Yb2Au (Pnma): calculated and measured properties

### Volume
| source | value | notes |
|---|---|---|
| DFT (r2SCAN) | 26.52 Å³/atom | calculated |
| expt. | 27.98 Å³/atom | diffraction |